Mo2Se3Te (P2/m, #10), free-standing 2D crystal, number of layers: 3
functional: HSE12s
calculated smallest direct gap: 1.533 eV
observed: Mo2Se3Te (alloy, P63/mmc): optical gap = 1.42 eV (1 layer, photoluminescence peak)

Sr2ZrSnO6(0 1 0) (P21/c, #14), film thickness 11.5 Å
functional: hybrid DFT (HSE06)
calculated smallest direct gap: 4.303 eV

Al2Se3, (110) surface slab, thickness ≈ 7 Å, S substituted for the outermost Se
functional: HSEsol
calculated smallest direct gap: 3.369 eV

BaAgI3(0 0 1) (C2/m, #12), film thickness 20.3 Å
functional: hybrid DFT (HSE06)
calculated smallest direct gap: 3.707 eV

W3Mo2S10 (Cm, #8), free-standing 2D crystal, 1-layer
functional: HSE06+D3(BJ)
calculated smallest direct gap: 2.211 eV

CdSnSb2 (I-42d), (110) surface, 4.6 Å film
functional: hybrid DFT (HSE06)
calculated smallest direct gap: 1.260 eV

CaH2PbO2Br2 (Cm, #8)
functional: r2SCAN+rVV10
calculated smallest direct gap: 3.747 eV

In5P2As3(1 0 0) (I-4m2, #119), film thickness 4.2 Å
functional: DFT (r2SCAN)
calculated smallest direct gap: 1.873 eV
observed: In5P2As3 (alloy, F-43m): band gap = 0.79 eV (film, 77 K, photoluminescence)